First-principles data

formula  space group  system  expt.  theory  remark  result
In8Te2Se5S  P3m1  -  -  PBE+D3(BJ)  -  E_f -0.43 eV per atom
zeta-FeZn13  -  -  -  PBE  -  density of states within about 0.4 eV of the Fermi energy 0.280 states/eV per atom
MoP  P-6m2  +1.6% uniaxial strain along [11-20], other dimensions held  -  PBE  -  average nearest-neighbor distance 2.467 Å; distance from phosphorus to the closest atom in its first coordination shell 2.467 Å; longest P bond length in the first coordination shell 2.475 Å
hexagonal Ba3Sr3Mn2N6  P-6, #174  biaxially strained by +1.5% in the (0001) plane  -  PBEsol  -  lattice parameter a 8.031 Å; c-axis lattice parameter 5.264 Å; theoretical density 4.906 g/cm³; average nearest-neighbor distance 2.130 Å; distance from manganese to the closest atom in its first coordination shell 1.700 Å; longest Mn bond length in the first coordination shell 1.720 Å
PtCo3GeSi3  Pm  +1.2% biaxial strain in the (001) plane  -  PBE  -  longest Ge bond length in the first coordination shell 2.827 Å; lattice strain Δd/d0 of the (001) planes -1.068 %
Hf4Si3Ge  P2/m  at 10 GPa  -  PBE  -  mean atomic volume 16.8 Å³ per atom
NiAs-type titanium monoantimonide  -  [0001] axis strained uniaxially by +2%  unstrained TiSb (P63/mmc): volume 22.91 Å³/atom (diffraction)  LDA  -  mean atomic volume 21.0 Å³ per atom
tetragonal InGa2P3  I-4m2, #119  shear strain of +4.5% between the [100] and [001] directions  -  PBE+D3(BJ)  -  hole effective mass (harmonic mean over directions) 0.210 m₀
tetragonal Mg2SnSiN4  I-4, #82  -3% equibiaxial strain in (001), other strain components zero  -  vdW-DF-cx  -  electron effective mass m* 0.29 m₀
MgZnO2  Cm  +1% biaxial strain in the (100) plane  -  rigid-ion Morse (force field)  -  mean atomic volume 11.9 Å³ per atom
monoclinic TiPt2NiSi4  Pm, #6  biaxially strained by +1.6% in the (010) plane  -  PBE  -  density of states within about 0.2 eV of the Fermi energy 0.616 states/eV per atom; E_strained − E_unstrained 3.929 meV per atom; direction-averaged in-plane stress σip (positive for tension) 2.610 GPa
indium monoselenide  -  sheet, ε = +4% along the shortest lattice translation, zero transverse strain  -  rSCAN  -  E_vac − E_CBM 3.86 eV
cubic Lu3PtNi3Cd8  Fm-3m, #225  -  -  PBE  -  maximum local spin moment 0.000 Bohr magnetons
orthorhombic Co7Ni  Pmm2, #25  -  -  PBEsol  -  total magnetic moment per atom 1.45 μB/atom
trigonal TiWTaC3  P3m1, #156  biaxially strained by -1% in the (0001) plane  -  PBEsol  -  lattice parameter a 3.054 Å; c-axis lattice parameter 7.613 Å; theoretical density 12.11 g/cm³; average nearest-neighbor distance 2.164 Å; distance from tantalum to the closest atom in its first coordination shell 2.187 Å; longest Ta bond length in the first coordination shell 2.202 Å
tetragonal NaLaHf2O6  P4/mmm, #123  -  -  PBEsol  -  polycrystalline shear modulus in the Voigt-Reuss-Hill approximation 88.15 GPa; isotropic Young's modulus in the Voigt–Reuss–Hill (VRH) scheme 227.4 GPa; second-order elastic constant C11 348.1 GPa; second-order elastic constant C12 67.55 GPa; second-order elastic constant C13 106.1 GPa
monoclinic Zr2TiGeO8  Cm, #8  P = 5 GPa  -  PBEsol  -  electron effective mass m* 1.97 m₀
Sr2PdO3  Immm  -1% uniaxial strain along [001]  -  PET-OMat-S+D3(BJ) (machine-learned potential)  without LO-TO splitting  highest phonon wavenumber at q = 0 (without LO–TO splitting) 618 cm^-1
NaBiSe2  Fd-3m  -  -  PBE  -  E_f -0.73 eV per atom
orthorhombic In3Al3AsSb5  Pmm2, #25  -  -  MACE-MPA-0+D3(BJ) (machine-learned potential)  -  polycrystalline shear modulus in the Voigt-Reuss-Hill approximation 21.08 GPa; isotropic Young's modulus in the Voigt–Reuss–Hill (VRH) scheme 55.94 GPa; Poisson's ratio νH in the Hill approximation 0.327; Vickers hardness HV from an empirical formula 3.183 GPa; speed of sound (longitudinal, polycrystalline) 4.036 km/s; transverse elastic wave velocity in the polycrystal 2.048 km/s
tetragonal Sr2RuSnO6  I4/m, #87  uniaxial strain ∥ [110]: +4.5%, transverse dimensions constant  -  PBEsol  -  total magnetic moment per atom 0.20 μB/atom
tetragonal BaPbSn2O6  P4/mmm, #123  [110] axis strained uniaxially by -0.8%  -  PBEsol  -  mean atomic volume 13.7 Å³ per atom
trigonal VPtS2Se2  P3m1, #156  -  -  LDA  -  density of states within about 0.4 eV of the Fermi energy 0.514 states/eV per atom; spin polarization P close to the Fermi level 43.68 %; maximum local spin moment 1.038 Bohr magnetons
ferroelectric sodium nitrite  -  biaxially strained by -2.4% in the (100) plane  unstrained NaNO2 (Imm2): volume 13.92 Å³/atom (diffraction)  PET-OMat-S (machine-learned potential)  -  mean atomic volume 13.6 Å³ per atom
tetragonal PbSiGe2  P-4m2, #115  +1% equibiaxial strain in (001), other strain components zero  -  r²SCAN  -  density of states within about 0.2 eV of the Fermi energy 0.057 states/eV per atom; E_strained − E_unstrained 1.850 meV per atom; direction-averaged in-plane stress σip (positive for tension) 1.299 GPa
GeSnO4  Cmmm  -  -  r²SCAN  -  hole effective mass (harmonic mean over directions) 1.380 m₀
monoclinic MoSn2S6  C2/m, #12  -  -  LDA  -  density of states within about 0.2 eV of the Fermi energy 0.539 states/eV per atom; maximum local spin moment 0.000 Bohr magnetons
monoclinic Mg2GeSiO6  Cc, #9  -  -  r²SCAN  doubtful: it includes the strain energy of another functional's geometry  E_f -2.73 eV per atom
MoSSe  P63mc  -  -  GW (G0W0@PBE)  doubtful  calculated smallest valence-to-conduction band gap at the same k-point 2.016 eV
L21 TmAg2In  -  -  -  r²SCAN  -  E_f -0.29 eV per atom
trigonal TaNb3V2N6  P3m1, #156  biaxially strained by -0.75% in the (0001) plane  -  MACE-MPA-0 (machine-learned potential)  -  E_strained − E_unstrained 2.388 meV per atom; direction-averaged in-plane stress σip (positive for tension) -5.061 GPa
monoclinic GeSi2N4  P21/m, #11  [001] axis strained uniaxially by +0.8%  -  GFN1-xTB (tight binding)  -  electron effective mass m* 0.97 m₀